DFT (LDA) gives GaAs a volume per atom of 22.3 Å³/atom. As measured, it has a volume of 22.59 Å³/atom (diffraction).